PBEsol predicts that ZrCuSiAs (P4/nmm) has a square-wire resistivity ρ (w = 8 nm, T = 300 K) of 49.8 uOhm cm. GW (G₀W₀@r2SCAN) predicts that calcium carbodiimide (R-3m) has a theoretical E$_{g}$ of 5.93 eV. r2SCAN predicts that NiSi3P3 (Imm2) has a crystal density of 3.18 g/cm3, a signed distance to the hull of all other phases (positive above) of 39 meV atom⁻¹, an atomization energy per atom of 4.37 eV atom⁻¹ and a density of states at the Fermi energy of 0.22 per eV per atom. r2SCAN+rVV10 predicts that Rb$_{2}$GeI$_{2}$Br$_{2}$ (Fmm2) has a static relative permittivity of 27.4. r2SCAN, from the optical spectrum gives AgAlGe (Ama2) an intraband plasma frequency of 6.63 eV. HSE06 predicts that scheelite-type hafnium(IV) silicate (I4$_{1}$/a) has a theoretical min. direct gap of 6.89 eV. Experiment gives Sc2O3 (Ia-3) a volume of 11.80 Å³/atom (diffraction). r2SCAN+rVV10 gives Sc2O3 (R-3c) an average volume per atom of 11.6 Å³/atom. r2SCAN gives Mg3Ni2CuH3 (P-3m1) a net magnetic moment μ of 0.00 μB per atom. rev-vdW-DF2 gives the bismuth magnesium telluride Bi$_{2}$Mg$_{2}$Te$_{5}$ (P-3m1) a theoretical min. direct gap of 0.69 eV. r2SCAN predicts that the tantalum molybdenum nitride TaMoN$_{2}$ (P-6m2) has an enthalpy of formation of -0.82 eV atom⁻¹. r2SCAN+rVV10 gives the copper gallium bromide CuGaBr$_{4}$ (P-42c) a crystal density of 4.49 g/cm3, a signed distance to the hull of all other phases (positive above) of -27 meV atom⁻¹ and an atomization energy per atom of 2.94 eV atom⁻¹. r2SCAN, from the optical spectrum predicts that the calcium nickel silicide Ca$_{6}$Ni$_{2}$Si (P-3m1) has an intraband plasma frequency of 4.29 eV.